Calculated properties

According to DD-r²SCAN, the point defect Si_N in aluminum nitride (overall spin moment 2 μB when the defect charge is +3, 3 μB when it is +2) (remark: one charge is never the lowest (negative U); the spin is unsure; one vibration describes it poorly; such barriers missed their lab check, and real ones can be far lower) has a Marcus capture barrier (electron capture at charge +3) of 0.97 eV, a classical capture barrier from the configuration-coordinate curves (hole capture at charge +2) of 0.05 eV and a Marcus capture barrier (hole capture at charge +2) of 0.00 eV.
According to CCSD(T)//ωB97X-D3(BJ), gaseous Y(MeCp) (name: (methylcyclopentadienyl)yttrium) (remark: not checked against measurements; a ground state's spin is unsure) has a vertical ionization energy of 5.66 eV, an adiabatic ionization energy of 5.62 eV, a vertical electron affinity of 0.30 eV and an adiabatic electron affinity of 0.38 eV.
At the rev-vdW-DF2 level, the reaction cyclo[CH2CH2CH2CHCH]* → cyclo[CH2CH2CHCHCH]* + H* on N-terminated ε-TaN(10-11) (remark: not checked against measurements) shows a reaction energy (each species adsorbed separately) of -0.55 eV.
According to r²SCAN on r²SCAN+rVV10 geometries, an N atom (in AlCl2H5HfN3; bonded to 2 H and Hf) of the adsorbed product of the step Hf-N-H* + AlCl3 → Hf-N-AlCl2* + HCl (earlier: HfCl4 binds at N-H and loses Cl as HCl, then NH3 replaces the grafted group's Cl with NH2, releasing HCl (three times)) on β-Si3N4(0001) surface with 6.0 NH2 and 6.0 NH groups per nm² (surface coverage 0.67 nm⁻²) (remark: the product may have lower forms) has a Bader charge of N (ground state) of -1.37 e, a Bader charge of N (with the core hole, counting its charge) of -1.24 e and an adsorbate's gain of Bader electrons with the core hole (which overstates the charge transfer) of 0.19.
At the PBE0-D3(BJ) level, the gas-phase reaction Pd(iPr-amd)2 + H2O → Pd(OH)(iPr-amd) + HiPr-amd (iPr-amd: N,N'-diisopropylacetamidinato) shows a magnitude of the transition state's imaginary frequency of 145 cm-1, a O-H distance in the transition state (breaking bond) of 0.996 Å, a Pd-N distance in the transition state (breaking bond) of 2.542 Å, a N-H distance in the transition state (forming bond) of 1.708 Å and a Pd-O distance in the transition state (forming bond) of 2.546 Å.
At the rev-vdW-DF2 level, the OH adsorbate on the Al/Ni-terminated NiAl(110) facet shows a shortest bond from adsorbate O to surface Al of 1.95 Å and a O-H bond length within the adsorbate of 0.98 Å.
According to r2SCAN meta-GGA, the point defect Zn_Li in LiNbO3-type lithium tantalate has a unpaired electrons (charge +1) of 0.0 and a unpaired electrons (charge 0) of 1.
According to HSE06 at r²SCAN's lattice, O_i-Al_Si in 4H-silicon carbide (4H polytype, charge -1, Cs symmetry, local vibrational mode: the only one, an asymmetric C-O-Si stretch) has a harmonic wavenumber of 1297 cm-1.
At the scalar-relativistic r²SCAN level, an isolated pair of neutral Ti and Zn atoms (lowest electronic state found, spin-unrestricted) shows a net number of unpaired spins (0.2 Å apart) of 2, a net number of unpaired spins (0.25 Å apart) of 4, a net number of unpaired spins (0.3 Å apart) of 4, a net number of unpaired spins (0.35 Å apart) of 2, a net number of unpaired spins (0.4 Å apart) of 2 and a net number of unpaired spins (0.45 Å apart) of 0.00.
At the transition-state theory on r²SCAN+rVV10 level, the reaction O-Si(nPr)(OMe)2* + H → O-Si(nPr)(OMe)* + MeOH (ligand's removal by a hydrogen atom; following O-H* + Si(nPr)(OMe)3 → O-Si(nPr)(OMe)2* + MeOH; the grafted Si is bonded to one O of the surface) on α-cristobalite SiO2(101) surface with a single-silanol density of 4.9 nm⁻² (surface cell area 1.63 nm²) (remark: not checked against measurements) shows a log10 of the rate of crossing the barrier in s⁻¹ (from the gas at 1 Torr, per free site, 100 °C) of -11.7, a log10 of the rate of crossing the barrier in s⁻¹ (from the gas at 1 Torr, per free site, 200 °C) of -8.1, a log10 of the rate of crossing the barrier in s⁻¹ (from the gas at 1 Torr, per free site, 300 °C) of -5.8 and a log10 of the rate of crossing the barrier in s⁻¹ (from the gas at 1 Torr, per free site, 400 °C) of -4.2.
Measurements on Ba2NiSi3 (P-62m) find a = 11.392, c = 3.938 Å (293 K). At the r2SCAN meta-GGA level, Ba2NiSi3 (space group P-62m) shows a lattice constant a of 11.432 Å and a lattice constant c of 3.887 Å.
According to rev-vdW-DF2, the reaction cyclo[C(C)CCC(CC)CHCH]* → cyclo[C(C)CCC(C)CHCH]* + C* on Ru(10-15) has a C-C distance in the transition state (breaking bond) of 2.00 Å, a magnitude of the transition state's imaginary frequency (rigid slab) of 363 cm-1, a net Bader charge on the adsorbate in the transition state of -2.04 e and a zero-point correction to the forward barrier of -0.05 eV.
According to rev-vdW-DF2, the reaction (Cp)* → cyclo[CCHCHCHCH]* + H* on Rh(111) precovered with 4.0 CO per nm² (1.01 nm² surface supercell) has a C-H distance in the transition state (breaking bond) of 1.72 Å, a magnitude of the transition state's imaginary frequency (rigid slab) of 780 cm-1, a net Bader charge on the adsorbate in the transition state of -0.03 e and a zero-point correction to the forward barrier of -0.18 eV.
According to r²SCAN+rVV10, perovskite LaYbO3 (stress-free, space group Pnma) (remark: not checked against measurements) has an effective coordination number of Yb of 6, a largest displacement of Yb from its ideal site of 0.00 Å and a largest displacement of O from its ideal site of 0.75 Å.
According to harmonic transition-state theory on RPBE//rev-vdW-DF2, the reaction cyclo[CH(SiH)CHCHCHCH]* → (Cp)* + SiH* on Sc/Si-terminated ScSi(010) (axes c < a < b) (remark: the program warned about an electronic state; the saddle has no imaginary mode on a rigid slab) has a log10 of the forward rate constant in s⁻¹ (200 °C) of 9.8, a log10 of the forward rate constant in s⁻¹ (300 °C) of 10.3, a log10 of the forward rate constant in s⁻¹ (400 °C) of 10.6 and a log10 of the backward rate constant in s⁻¹ (300 °C, per site at unit coverages) of -3.5.
According to GGA-PBEsol, Ca5Pd6Ge6 (space group Im-3m) (r2SCAN structure) has a mean Fermi velocity of 6.29 ×10⁵ m/s.
At the CCSD(T)//ωB97X-D3(BJ) level, the reaction AsClBr(g) + e⁻ → AsBr⁺(g) + Cl(g) + 2e⁻ (remark: not checked against measurements) shows a thermochemical threshold energy at 0 K of 11.77 eV.
At the HSE06 hybrid DFT level, polar orthorhombic (Pca21) ZrO2 with La on 6.25% of the cation sites and W on 3.12% of the cation sites (stress-free, one quasi-random Zr29La2WO64 cell) shows a mean static permittivity (at fixed strain) of 27.6, a static permittivity along the long axis a (at fixed strain) of 22.4, a static permittivity along b (at fixed strain) of 30.0 and a static permittivity along the polar axis c (at fixed strain) of 30.3.
According to HISS, interstitial H near the SiO2/Si0.75Ge0.25(110) interface, with Si0.75Ge0.25 strained to match Si (8.5 Å into the Si0.75Ge0.25 from interface 2, 2 Si neighbours at charge +1, 1 Si at charge -1) (remark: one site in one model; the same calculation in HSE06 missed its lab check) has a transition level above valence band of Si0.75Ge0.25 (+1/-1) of 0.73 eV.
According to r2SCAN meta-GGA, an O atom (bonded to 4 Ga; to 3 Ga without the defect; 2.72 Å from the defect) at an O vacancy holding one H (charge +1; as H on metal; the missing O was bonded to 3 Ga; nearest metals Ga at 1.7 Å, Ga at 1.8 Å, Ga at 2.4 Å, Ga at 3.0 Å and Ga at 3.1 Å) in amorphous Ga2O3 (remark: not checked against measurements; a learned potential made the glass; includes a lasting rearrangement of the glass; without the cell's charged background, about 0.2 eV higher per unit of positive charge; with the core hole its sign may differ) has an initial-state O 1s binding-energy shift (relative to its element's mean in the defect-free film) of -0.07 eV and an initial-state O 1s binding-energy shift (relative to the same atom without the defect) of 0.25 eV.
At the r²SCAN+rVV10 level, a Si dangling bond (backed by three Si, a centre of the Pb family) near the interface of Si4O5N2 on Si(001) (0.9 Å into the Si from interface 1, total charge 0, reaction: Si-H + HF → Si-F + H2) (remark: one path at one site in one model; the reactants have a lower arrangement; not checked against measurements) shows an energy of the initial state relative to the neutral passivated site alone and HF in the gas of 0.34 eV.
At the r2SCAN meta-GGA level, a Zn atom (bonded to 4 O; 3.25 Å from the defect) at an O vacancy holding one H (charge -1; as H on metal; the missing O was bonded to 2 In, 1 Ga and 1 Zn; nearest metals Ga at 1.9 Å, Zn at 1.9 Å, In at 2.1 Å, In at 2.3 Å and In at 3.7 Å) in amorphous mixed oxide of indium, gallium and zinc in the atomic proportions 3:1:2 (remark: such values missed their lab check; a learned potential made the glass; metals trap two of the electrons, and in HSE06 such forms are almost never as stable as charge +1) shows a quadrupole coupling C_Q of ⁶⁷Zn of -20.1 MHz and a field-gradient asymmetry η of 0.85.
At the HSE06 + transition-state theory with a kT/h prefactor level, an O vacancy near the interface of amorphous Al2O3 on amorphous In3GaZn2O8 (2.6 Å into the amorphous In3GaZn2O8 from interface 1, total charge +1, reaction: H in the O vacancy → the vacancy + H on a nearby anion) (remark: one path at one site in one model; an end point may not be fully relaxed; more than one step, with one saddle converged; not checked against measurements) shows a log10 of the zero-point-corrected forward rate per second (at 125 °C) of -3.9 and a log10 of the zero-point-corrected forward rate per second (at 400 °C) of 3.2.
According to r2SCAN meta-GGA, the point defect Br_Ge in ordered Ge0.25Si0.75 (space group P-4m2) (ordered phase of the alloy) (remark: may be far off, from a poor partition) has a Bader charge of the Br atom (defect charge +1) of -0.51 e and a Bader charge of the Br atom (defect charge 0) of -0.53 e.
According to LAK, alpha-titanium silicon carbide (remark: not checked against measurements) has a Fermi surface area summed over both spins of 20.6 Å⁻², a mean Fermi velocity of 5.80 ×10⁵ m/s and a density of states at the Fermi level of 0.356 states/(eV atom).
At the r²SCAN+rVV10 level, rock-salt MgO with 4 Be for Mg in 16 formula units (lowest arrangement found, stress-free) (remark: not checked against measurements) shows an energy relative to 0.75 rock-salt MgO + 0.25 wurtzite BeO of 250.1 meV per formula unit.
According to r²SCAN+rVV10, substitutional Re on the W site in freestanding 2H-WSe2 monolayer (remark: not checked against measurements) has a formation energy when neutral (from hcp Re and bcc W) of 1.55 eV.
According to harmonic transition-state theory on r²SCAN+rVV10//rev-vdW-DF2, the reaction CH2NH* → CH2* + NH* on Si-terminated Mo3Si(110) (remark: the same calculation in rev-vdW-DF2 missed its lab check on barriers) has a log10 of the forward rate constant in s⁻¹ (200 °C) of -1.7, a log10 of the forward rate constant in s⁻¹ (300 °C) of 1.0, a log10 of the forward rate constant in s⁻¹ (400 °C) of 2.9, a log10 of the backward rate constant in s⁻¹ (300 °C, per site at unit coverages) of -1.9 and a log10 of the reaction probability per collision from the gas (300 °C) of -1.9.
At the r²SCAN+rVV10 level, single Co atom on freestanding 1T-SnS2 monolayer with two S vacancies at nearest sites on opposite faces (at the saddle point for penetration through the sheet) shows a deformation energy of the sheet of 1.44 eV.
According to RPBE ΔSCF on r²SCAN+rVV10 geometries, a Cl atom (in Cl3Si; bonded to Si, and to Cu of the surface) of reacted SiCl4 (split into Cl3Si (on Cu) and Cl (on Cu)) on bare (111)-oriented copper surface (surface coverage 1.14 nm⁻²) (remark: its lab check passed, but had no case like this; other products may be lower) has a core-level Cl 2p3/2 binding energy (from the Fermi level, calibrated to one measured line) of 198.96 eV.
At the HSE06 hybrid DFT level, missing O atom with 2 H atoms added, near the boundary of amorphous HfO2 on amorphous SiO2 (depth in a-HfO2 = 0.3 Å, relative to interface 1) (remark: one site in one model; the passivant doesn't stay bonded at the defect; a nearby site is lower; a lower state of another sort isn't counted; an unsure charge correction; this method missed its lab check) shows a transition level above valence band of amorphous HfO2 (+4/+2) of 2.33 eV.
At the ωB97M-V//PBE0-D3(BJ) level, the gas-phase reaction AlH2Me → AlHMe + H (remark: not checked against measurements) shows a bond dissociation enthalpy at 298 K of 361.4 kJ/mol, a Gibbs energy of reaction at 298 K and 1 bar of 325 kJ/mol, a Gibbs energy of reaction at 500 K and 1 bar of 299 kJ/mol and a Gibbs energy of reaction at 700 K and 1 bar of 272 kJ/mol.